[DFT (PBEsol)] MgAg4Al2 (R-3m) (remark: without LO-TO splitting): highest phonon wavenumber at q = 0 (without LO–TO splitting) = 286 cm⁻¹
[MACE-MPA-0 (machine-learned potential)] Ga5N2As2Sb (R3m) (remark: without LO-TO splitting): highest phonon wavenumber at q = 0 (without LO–TO splitting) = 548 cm⁻¹
[PET-OMAD-S+D3(BJ) (machine-learned potential)] TiSn4S5Se5 (Cm) (remark: doubtful: it relaxed to a cell whose proportions differ from the given one's by over 8%; without LO-TO splitting): highest phonon wavenumber at q = 0 (without LO–TO splitting) = 339 cm⁻¹
[DFT (PBEsol)] V5MoMn4 (P4/mmm) (remark: without LO-TO splitting): highest phonon wavenumber at q = 0 (without LO–TO splitting) = 376 cm⁻¹
[DFT (PBEsol)] CuInSTe (Cc) (remark: without LO-TO splitting): highest phonon wavenumber at q = 0 (without LO–TO splitting) = 297 cm⁻¹
[PET-OMat-S (machine-learned potential)] Pd4AuCu (P4/mmm) (remark: without LO-TO splitting): highest phonon wavenumber at q = 0 (without LO–TO splitting) = 217 cm⁻¹
[MACE-MPA-0 (machine-learned potential)] LaPd2Au (Pmma) (remark: without LO-TO splitting): highest phonon wavenumber at q = 0 (without LO–TO splitting) = 197 cm⁻¹
[EAM (force field)] Mg5Ni (P4/mmm) (remark: doubtful: it relaxed to a cell whose proportions differ from the given one's by over 8%; without LO-TO splitting): highest phonon wavenumber at q = 0 (without LO–TO splitting) = 270 cm⁻¹
[EAM (force field)] CoPdNi2 (R3m) (remark: without LO-TO splitting): highest phonon wavenumber at q = 0 (without LO–TO splitting) = 292 cm⁻¹
[PET-OMat-S (machine-learned potential)] SnMoO4 (I41md) (remark: not the ground state; without LO-TO splitting): highest phonon wavenumber at q = 0 (without LO–TO splitting) = 694 cm⁻¹ [expt.: SnMoO4 (P213): highest zone-centre phonon = 911 cm⁻¹ (nanostructure, Raman)]
[DFT (PBEsol)] ScZr2Rh4Zn (R-3m) (remark: without LO-TO splitting): highest phonon wavenumber at q = 0 (without LO–TO splitting) = 263 cm⁻¹
[SevenNet-0 (machine-learned potential)] Co2NiCu3 (P3m1) (remark: without LO-TO splitting): highest phonon wavenumber at q = 0 (without LO–TO splitting) = 235 cm⁻¹